DFT results

* Fe2YO in Imma, no. 74: r²SCAN net magnetic moment μ 0.02 Bohr magnetons per atom
* Sr2Zn2GeSn in P-6m2: HSE12s volume 26.9 A^3/atom
* tricalcium tungstate in Fm-3m, no. 225, at 3 GPa: HSE03 computed E_gap 3.96 eV; vs observed: Ca3WO6 (P21/c) at ambient pressure: band gap = 3.6 eV (powder, diffuse reflectance)
* TeO3 in R-3c: r²SCAN modulus of rigidity (Hill average) 117.3 GPa, Young's modulus (Voigt–Reuss–Hill average) 261.9 GPa, elastic stiffness c11 233.1 GPa, elastic stiffness c12 -21.55 GPa, elastic stiffness c13 93.56 GPa, elastic stiffness c33 303.1 GPa
* Y2PdZn in P4/mmm, no. 123: HSE06 (remark: without LO-TO splitting) highest optical phonon frequency at Γ 174 1/cm
* In2Cu3SnSb3 in Cm, no. 8, -3% uniaxial strain along [010]: r²SCAN unit cell dimension a 15.64 angstrom, lattice parameter b 4.344 angstrom, cell parameter along the c axis 6.437 angstrom, crystal density 7.453 g/cc, mean NN distance 2.736 angstrom, maximum first-shell bond length around copper 2.985 angstrom
* CsSrBi in P4/nmm, no. 129, at 3 GPa: PBEsol+D3(BJ) volume 39.6 A^3/atom
* Cs2KRbS6 in Cm: r²SCAN electron band mass 0.71 m_e
* K2CdGe in Cmcm: r2SCAN50 computed E_gap 2.07 eV
* ZrFe2Sn in Fm-3m, no. 225: r2SCAN+SOC (remark: doubtful: a missing or small moment may come from starting with too little spin, or none) orientationally averaged effective hole mass (harmonic average) 0.345 m_e
* FeAlSi2 in Cmcm, no. 63: PET-OMat-S (machine-learned potential) lowest zone-centre optic mode frequency (negative when imaginary) 165.2 1/cm
* Au3TeSe3Br in R3m, no. 160: r²SCAN crystal density 7.582 g/cc, mean NN distance 2.519 angstrom, unit cell dimension a 8.161 angstrom, cell parameter along the c axis 11.79 angstrom, average Au-site bond length (4 nearest neighbors) 2.750 angstrom
* Mn2Ag2AsS6 in C2/m, no. 12, C2/m order with 56% unlike pairs: PBEsol volume 18.7 A^3/atom
* C7H8Se in P21, no. 4, at 0.5 GPa: HSE06+D3(BJ) computed Eg^dir 4.130 eV
* Bi2OS2 in P4/nmm, no. 129: r2SCAN+D3(BJ) computed Eg^dir 1.100 eV; vs observed: optical gap = 0.99 eV (from a Tauc plot that assumes a direct transition, at an unstated temperature, by diffuse reflectance, on a powder)
* Al6As5Sb in Pm: LDA orientationally averaged effective hole mass (harmonic average) 0.252 m_e
* TiAlN2 in Cm, no. 8: MACE-MPA-0 (machine-learned potential) polycrystalline transverse sound velocity 4.433 km s⁻¹, θD from the mean sound velocity 672.7 K
* AgIn2LaBi2 in P-3m1, no. 164: PBEsol volume 26.7 A^3/atom
* RbLi2BrCl2 in Immm, +0.8% uniaxial strain along [010]: r2SCAN+rVV10 (remark: doubtful) orientationally averaged effective hole mass (harmonic average) 1.458 m_e
* Al7P6Sb in Cm, no. 8, -0.75% uniaxial strain along [010]: GFN1-xTB (tight binding) E_strained − E_unstrained 0.376 meV atom⁻¹, uniaxial tensile stress (negative in compression) -0.746 GPa
* LiBrF6 in R-3m, no. 166: PET-MAD-S 1.6 (machine-learned potential) volume 16.2 A^3/atom
* Hf5Ga3 in P63/mcm, no. 193, +0.8% biaxial strain in the (0001) plane: SevenNet-0 (machine-learned potential) E_strained − E_unstrained 1.129 meV atom⁻¹, half-trace of the in-plane stress tensor (compression negative) 1.055 GPa
* C54-titanium disilicide: r²SCAN unit cell dimension a 4.784 angstrom, lattice parameter b 8.238 angstrom, cell parameter along the c axis 8.518 angstrom, crystal density 4.117 g/cc, mean NN distance 2.528 angstrom, shortest Ti nearest-neighbour distance 2.547 angstrom; vs observed: a = 4.8, b = 8.268, c = 8.552 Å (diffraction, on the paper's own axes), density = 4.043 g/cm³
* Bi2YInO6 in Pc, +1.2% biaxial strain in the (001) plane: HSE06 computed Eg^dir 4.316 eV
* Mg8SSe7 in P3m1, no. 156: mBJ electron band mass 0.28 m_e
* Mg3ZnS3Te in Pm: r²SCAN median optical transition energy 6.639 eV
* CuCoSe2 in P-4m2, no. 115: HSE06 (remark: not the ground state) net magnetic moment μ 0.67 Bohr magnetons per atom
* CsBe4As3 in P4/mmm, -3% uniaxial strain along [001]: PBEsol+D3 volume 17.6 A^3/atom
* Sn2PtS6 in C2/m, -1.5% biaxial strain in the (001) plane, other dimensions held: DD-r2SCANH computed E_gap 2.31 eV
* Al4SnSiTe2 in I-4, no. 82, +2% biaxial strain in the (001) plane, other dimensions held: PBEsol E_strained − E_unstrained 7.392 meV atom⁻¹, half-trace of the in-plane stress tensor (compression negative) 2.083 GPa
* NiPd2CuSn4 in C2/m, no. 12, +2.4% uniaxial strain along [001]: HISS volume 18.8 A^3/atom
* Fe3Au8 in C2/m, no. 12, spins ferromagnetic: PBEsol spin polarisation in the vicinity of the Fermi level -66.65 %, largest local magnetic moment (spin contribution) 3.143 μB